Calculated properties

Task: estimate the DFT-r2SCAN result for La3AlO (space group Pm-3m).
Answer: formation energy -1.5 eV/atom

Q: What does DFT-r2SCAN give for molybdenum boron carbide (space group Cmcm, #63)?
A: The formation energy is -0.3 eV/atom.

Q: What does DFT-r2SCAN give for the SrCu3Si2(11-21) surface (space group P6/mmm, #191)?
A: The work function is 2.7 eV.

Task: estimate the DFT-HSE06 result for Zn5Te4S (space group Imm2, #44).
Answer: calculated least direct gap 2.00 eV

Task: estimate the Boltzmann equation in r²SCAN result for CaIn2P2 (space group P63/mmc, #194).
Answer: share of the lattice thermal conductivity that is tunnelling between modes at 300 K by the Boltzmann equation in r2SCAN 2.00 %, ratio of the best direction's lattice thermal conductivity to the worst's at 300 K by the Boltzmann equation in r2SCAN 1.17, lattice thermal conductivity in its worst direction at 300 K by the Boltzmann equation in r2SCAN 5.39 W/(m K), mean width of the phonons, as a share of their frequency, at 300 K by the Boltzmann equation in r2SCAN 1.50 %, mean lattice thermal conductivity at 300 K by the Boltzmann equation in r2SCAN 6.02 W/(m K) and mean lattice thermal conductivity in r2SCAN at 300 K in grains of 20 nm 1.96 W/(m K)

Task: estimate the r²SCAN+rVV10 result for indium(II) telluride (space group P63/mmc, #194).
Answer: lattice thermal conductivity along a at 300 K by the Boltzmann equation in r2SCAN 7.75 W/(m K), lattice thermal conductivity along b at 300 K by the Boltzmann equation in r2SCAN 7.75 W/(m K), lattice thermal conductivity along c at 300 K by the Boltzmann equation in r2SCAN 1.32 W/(m K), free path beyond which half of the heat is carried at 300 K by the Boltzmann equation in r2SCAN 105.8 nm, mean lattice thermal conductivity with one isotope of each element at 300 K by the Boltzmann equation in r2SCAN 5.69 W/(m K) and share of the heat-carrying phonons' scattering that is by four-phonon collisions at 300 K by the Boltzmann equation in r2SCAN 18.0 %
Experiment gives InTe (I4/mcm) a thermal conductivity of 0.5 W/(m K) (300 K, lattice part, approximate) and a thermal conductivity of 1.2 W/(m K) (single crystal, along c, 300 K, less the electrons' part, PPMS thermal transport option).

Q: What does r²SCAN+rVV10 with the gap of HSE06, with independent particles give for KCdGeAs2 (space group P-1, #2)?
A: The highest principal long-wave refractive index is 3.21 and the energy of the single oscillator that stands for its dispersion is 3.6 eV.

Task: estimate the DFT-r2SCAN result for InNb3O9 (space group P21, #4).
Answer: bulk modulus 92 GPa

Q: What does r²SCAN+rVV10 give for the Zr5CuBi3(10-10) surface (space group P63/mcm, #193)?
A: The surface energy is 1.3 J/m2.

Q: What does Boltzmann equation in the hybrid HSE06 give for kesterite Ag2ZnSnTe4?
A: The share of the lattice thermal conductivity that is tunnelling between modes at 300 K by the Boltzmann equation in HSE06 is 3.93 %, the ratio of the best direction's lattice thermal conductivity to the worst's at 300 K by the Boltzmann equation in HSE06 is 1.09, the lattice thermal conductivity in its worst direction at 300 K by the Boltzmann equation in HSE06 is 1.78 W/(m K), the mean width of the phonons, as a share of their frequency, at 300 K by the Boltzmann equation in HSE06 is 3.28 % and the mean lattice thermal conductivity in HSE06 at 300 K is 1.89 W/(m K).

Q: What does r²SCAN+rVV10 give for AgMg2AlSe4 (space group I-42m, #121)?
A: The bulk modulus is 55 GPa.

Task: estimate the r²SCANh result for Mg2Si2As3P (space group C2, #5).
Answer: static dielectric constant 10

Task: estimate the DFT-r2SCAN result for Bi3MgO6 (space group R-3, #148).
Answer: formation energy -1.5 eV/atom

Q: What does DFT-r2SCAN give for double perovskite Sr2CaTeO6?
A: The density is 5.23 g/cm³, the energy above competing phases is -39 meV/atom and the cohesive energy is 5.12 eV/atom.

Q: What does r²SCAN+rVV10 give for CoNbO4 (space group C2/m)?
A: The bulk modulus is 200 GPa.

Task: estimate the r²SCAN+rVV10 result for ZnAlSbTe (space group Pmn21).
Answer: formation energy -0.4 eV/atom

Task: estimate the DFT-r2SCAN result for Mn2Ga3 (space group P4132, #213) (spin-unpolarized).
Answer: density 8.29 g/cm³, cohesive energy 2.81 eV/atom and states at Fermi level 0.494 per eV per atom

Q: What does Meep, on r²SCAN give for Pd21Ge8 (space group I41/a, #88)?
A: The wire-grid extinction ratio at 248 nm is 22.2 dB and the wire-grid transmittance at 248 nm is 44 %.

Q: What does DFT-r2SCAN give for Th5As4Se (space group Immm)?
A: The bulk modulus is 105 GPa.

Task: estimate the an independent-particle absorption spectrum (r²SCAN, shifted to HSE06's gap) result for ilmenite magnesium metastannate (gap: HSE06, wavelength: 589, thickness: 500).
Answer: calculated height of the onset of absorption above the band gap 0.22 eV, refractive index at 589 nm 1.87 and birefringence at 589 nm 0.042

Q: What does DFT-r2SCAN give for MgZn2O3 (space group Cmc21)?
A: The density is 4.75 g/cm³, the energy above competing phases is 34 meV/atom and the cohesive energy is 4.23 eV/atom.

Task: estimate the Boltzmann equation in r²SCAN result for chalcopyrite zinc tin diarsenide (space group I-42d, #122) (temperature: 300).
Answer: mean lattice thermal conductivity in r2SCAN at 300 K 17.36 W/(m K), lattice thermal conductivity in its worst direction at 300 K by the Boltzmann equation in r2SCAN 16.99 W/(m K), ratio of the best direction's lattice thermal conductivity to the worst's at 300 K by the Boltzmann equation in r2SCAN 1.06, mean width of the phonons, as a share of their frequency, at 300 K by the Boltzmann equation in r2SCAN 1.10 % and share of the lattice thermal conductivity that is tunnelling between modes at 300 K by the Boltzmann equation in r2SCAN 1.42 %
Experiment gives it a thermal conductivity of 5.6 W/(m K) (polycrystal, 300 K, flash thermal diffusivity).

Q: What does DFT-HSE06 give for Sr6La2Al5Ta3O24 (space group R-3m, #166)?
A: The volume is 12 Å³/atom.

Q: What does DFT-r2SCAN give for the (150) surface of Pd2Sb (space group Cmc21)?
A: The work function is 4.7 eV.

Task: estimate the r²SCAN+U result for MnVO4 (space group Imma) (remark: with a line 91% as strong at 734 cm⁻¹).
Answer: frequency of the strongest infrared line 599 cm⁻¹

Task: estimate the DFT-PBEsol result for La4Bi2Te (space group I4/mmm, #139).
Answer: magnetic moment 0.0 μB/atom

Q: What does DFT-r2SCAN give for VFe3Si2 (space group P-3m1, #164)?
A: The density is 7.07 g/cm³, the energy above competing phases is 18 meV/atom, the cohesive energy is 4.99 eV/atom and the states at Fermi level is 0.25 per eV per atom.

Task: estimate the r²SCAN+rVV10 result for HgCd2Se2S (space group Cmc21, #36).
Answer: bulk modulus 56 GPa

Task: estimate the r²SCAN's bands fitted to HSE06's (with spin-orbit coupling) result for NaInCl3 (space group P21, #4) (temperature: 900, bands: hse06, carriers: electrons, doping: 19).
Answer: band gap of the bands used, in HSE06 with spin-orbit coupling 3.33 eV

Task: estimate the r²SCAN+rVV10 result for InSb3Se6 (space group R3m, #160).
Answer: magnetic moment 0.0 μB/atom

Q: What does DFT-r2SCAN give for Ba4LaO5 (space group I4, #79)?
A: The phonon-limited resistivity at 300 K along the best direction is 43.13 μΩ cm.

Q: What does AMSET, without screening, in r²SCAN with spin-orbit coupling give for MgCdSi2P4 (space group I-4) (temperature: 600, carriers: electrons, doping: 19)?
A: The mobility of electrons at 600 K by AMSET is 87 cm²/(V s), the Seebeck coefficient with 10¹⁹ electrons per cm³ at 600 K by AMSET is -285 μV/K and the peak power factor with electrons at 600 K by AMSET is 22.9 μW/(cm K²).